Calculated properties

r²SCAN run on Cs3MnH5 [I4/mcm, no. 140] finished: highest mode slope = 42.7 cm-1/GPa, highest mode Gruneisen parameter = 0.39, least Gruneisen parameter of modes from 50 cm-1 = 0.16, bulk modulus = 12 GPa
r²SCAN run on ordered NiGe0.5Si0.5 [P2_1/m, no. 11] finished: highest mode slope = 3.1 cm-1/GPa, highest mode Gruneisen parameter = 1.29, least Gruneisen parameter of modes from 50 cm-1 = 1.29, bulk modulus = 161 GPa
r2SCAN+rVV10 run on ordered GeSe0.5S0.5 [Pmc2_1, no. 26] finished: highest mode slope = 0.4 cm-1/GPa, highest mode Gruneisen parameter = 0.03, least Gruneisen parameter of modes from 50 cm-1 = -0.3, bulk modulus = 26 GPa
r²SCAN run on Cd3ZnO4 [P-43m] finished: highest mode slope = 6.5 cm-1/GPa, highest mode Gruneisen parameter = 1.50, least Gruneisen parameter of modes from 50 cm-1 = -2.7, bulk modulus = 117 GPa
r²SCAN run on HfVP [Pnma] finished: highest mode slope = 3.7 cm-1/GPa, highest mode Gruneisen parameter = 1.75, least Gruneisen parameter of modes from 50 cm-1 = 1.3, bulk modulus = 195 GPa
r²SCAN run on BaAg2S2 [P-3m1] finished: highest mode slope = 5.0 cm-1/GPa, highest mode Gruneisen parameter = 1.09, least Gruneisen parameter of modes from 50 cm-1 = 1.09, bulk modulus = 56 GPa
r2SCAN+U run on rhombohedral double perovskite La2NiMnO6 finished: highest mode slope = 6.1 cm-1/GPa, highest mode Gruneisen parameter = 1.64, least Gruneisen parameter of modes from 50 cm-1 = -0.31, bulk modulus = 179 GPa
r²SCAN run on Tl2SeO4 [Pnma, no. 62] finished: highest mode slope = 1.4 cm-1/GPa, highest mode Gruneisen parameter = 0.04, bulk modulus = 23 GPa
r²SCAN run on CsAlSiO4 [Pna21] finished: highest mode slope = 7.7 cm-1/GPa, highest mode Gruneisen parameter = 0.33, least Gruneisen parameter of modes from 50 cm-1 = -1.3, bulk modulus = 49 GPa; vs lab value: bulk modulus 42 GPa (ABW framework type zeolite, orthorhombic, 298 K, third-order Birch-Murnaghan fit, synchrotron powder X-ray diffraction)
r²SCAN run on SrIrIn2 [Cmcm, no. 63] finished: highest mode slope = 3.5 cm-1/GPa, highest mode Gruneisen parameter = 1.30, least Gruneisen parameter of modes from 50 cm-1 = 0.6, bulk modulus = 56 GPa
r²SCAN run on VCoB3 [Cmcm, no. 63] finished: highest mode slope = 4.3 cm-1/GPa, highest mode Gruneisen parameter = 1.40, least Gruneisen parameter of modes from 50 cm-1 = 1.07, bulk modulus = 304 GPa
r²SCAN run on YScO3 [P6_3cm, no. 185] finished: highest mode slope = 5.3 cm-1/GPa, highest mode Gruneisen parameter = 1.21, least Gruneisen parameter of modes from 50 cm-1 = -0.1, bulk modulus = 162 GPa
r2SCAN+rVV10 run on Sr5Sb3 [P6_3/mcm, no. 193] finished: highest mode slope = 5.5 cm-1/GPa, highest mode Gruneisen parameter = 1.10, least Gruneisen parameter of modes from 50 cm-1 = 0.1, bulk modulus = 32 GPa
r²SCAN run on NiAs-type CrSe finished: highest mode slope = 4.0 cm-1/GPa, highest mode Gruneisen parameter = 1.36, least Gruneisen parameter of modes from 50 cm-1 = 1.36, bulk modulus = 84 GPa
r²SCAN run on YRh2Si2 [I4/mmm, no. 139] finished: highest mode slope = 7.2 cm-1/GPa, highest mode Gruneisen parameter = 2.66, least Gruneisen parameter of modes from 50 cm-1 = 1.22, bulk modulus = 164 GPa
r²SCAN run on alpha-GaPO4 [P3121] finished: highest mode slope = 1.7 cm-1/GPa, highest mode Gruneisen parameter = 0.06, least Gruneisen parameter of modes from 50 cm-1 = -0.3, bulk modulus = 41 GPa
r²SCAN run on γ-TiCu finished: highest mode slope = 3.1 cm-1/GPa, highest mode Gruneisen parameter = 1.41, least Gruneisen parameter of modes from 50 cm-1 = 1.38, bulk modulus = 144 GPa
r2SCAN+U run on Sr2MnO4 [I4/mmm] finished: highest mode slope = 5.2 cm-1/GPa, highest mode Gruneisen parameter = 1.35, least Gruneisen parameter of modes from 50 cm-1 = 1.17, bulk modulus = 138 GPa; vs lab value: bulk modulus 129 GPa (layered perovskite, quoted from earlier high-pressure experiment)
r²SCAN run on Nb2Te3O11 [P21212] finished: highest mode slope = 5.0 cm-1/GPa, highest mode Gruneisen parameter = 0.30, least Gruneisen parameter of modes from 50 cm-1 = -1.3, bulk modulus = 56 GPa
r²SCAN run on MgTiIr2 [Fm-3m, no. 225] finished: highest mode slope = 2.5 cm-1/GPa, highest mode Gruneisen parameter = 1.52, least Gruneisen parameter of modes from 50 cm-1 = 1.52, bulk modulus = 215 GPa
r2SCAN+rVV10 run on tellurite (TeO2) finished: highest mode slope = 0.7 cm-1/GPa, highest mode Gruneisen parameter = 0.03, least Gruneisen parameter of modes from 50 cm-1 = -0.34, bulk modulus = 36 GPa; vs lab value: bulk modulus 51.3 GPa (orthorhombic)
r²SCAN run on PdGaCrO6 [P4_2nm, no. 102] finished: highest mode slope = 5.6 cm-1/GPa, highest mode Gruneisen parameter = 1.72, least Gruneisen parameter of modes from 50 cm-1 = -4.7, bulk modulus = 230 GPa
r²SCAN run on marcasite-type FeP2 finished: highest mode slope = 3.2 cm-1/GPa, highest mode Gruneisen parameter = 1.21, least Gruneisen parameter of modes from 50 cm-1 = 0.45, bulk modulus = 185 GPa
r²SCAN run on hexagonal WC finished: highest mode slope = 2.5 cm-1/GPa, highest mode Gruneisen parameter = 1.61, least Gruneisen parameter of modes from 50 cm-1 = 1.61, bulk modulus = 401 GPa; vs lab value: bulk modulus 384 GPa (WC type)